At the DFT (LDA) level, the cadmium mercury telluride Cd3HgTe4 (Pm-3m) shows a V/N of 26.3 Å^3/atom.
At the rev-vdW-DF2 level, the indium gallium sulfide InGa2S4 (Pm) shows a V/N of 20.6 Å^3/atom.
At the MACE-MPA-0 (machine-learned potential) level, Nb4WCr3N4 (Amm2) shows a formation energy per atom of -0.72 eV atom⁻¹.
According to WC, CuGe2Sb3 (Cc) (at a pressure of 1 GPa) has a density of states within about 0.4 eV of the Fermi energy of 0.169 states/eV per atom.
According to MACE-MPA-0 (machine-learned potential), intermetallic FeGa4Al (I4/mcm) (under uniaxial strain of +2% in the [110] direction) has a V/N of 15.6 Å^3/atom.
At the AM05 level, Ti2TaV3C4 (P-3m1) (at 8 GPa) shows a density of states within about 0.2 eV of the Fermi energy of 0.580 states/eV per atom, a degree of spin polarisation around EF of 6.39 % and a maximum atom-resolved spin moment of 0.562 μ_B.
At the rVV10 level, C4H6S2 (P2_1/c) shows a calculated smallest direct gap of 1.586 eV.
At the DFT-r2SCAN level, the cobalt indium tin antimonide Co2In2SnSb (R3m) shows a ρ of 8.423 g/cm3, an avg. NN distance rNN of 2.629 Å, a cell parameter a of 4.327 Å, a lattice parameter c of 21.45 Å and an average distance from the Co site to its 8 nearest neighbors of 2.661 Å.
At the DFT-HSE06 level, intermetallic Pd2In3 (P-3m1) (remark: doubtful: it includes the strain energy of another functional's geometry) shows a formation energy per atom of -0.66 eV atom⁻¹. When Pd2In3 (P-3m1) is measured, the formation enthalpy is -276.1 kJ/mol (powder, 320 K, tin solution calorimetry).
According to DFT-r2SCAN, MgZrO3 (R-3c) has a formation energy per atom of -3.34 eV atom⁻¹.
According to r²SCAN+rVV10, YGaI2Cl2 (P-1) (-2% biaxial strain in the (001) plane) has a longest center-to-vertex distance in the Ga coordination polyhedron of 3.242 Å and an out-of-plane strain ε⊥ for the (001) orientation of 1.756 %.
At the MS-PBEl level, Zr2TiCo3Cu6 (Cmmm) shows a density of states within about 0.4 eV of the Fermi energy of 0.387 states/eV per atom.
According to DFT-PBEsol, SnSiO4 (P312) (+3% (0001) biaxial strain) has an electron effective mass of 0.61 mₑ.
At the DFT-PBEsol level, NbV2Ge (Ama2) shows a density of states within about 0.2 eV of the Fermi energy of 1.369 states/eV per atom, a G_VRH of 58.81 GPa, a VRH-averaged elastic modulus E of 160.1 GPa, an isotropic Poisson ratio (VRH) of 0.361, a longitudinal wave velocity of the polycrystalline aggregate of 5.900 km/s and a speed of sound (shear waves, polycrystal) of 2.751 km/s.
According to DFT-PBEsol, the titanium hafnium oxide Ti3HfO (Pm-3m) has a bulk modulus B of 156 GPa.
According to DFT-PBEsol, the gallium scandium nitride Ga5ScN6 (Pmm2) has a V/N of 11.8 Å^3/atom.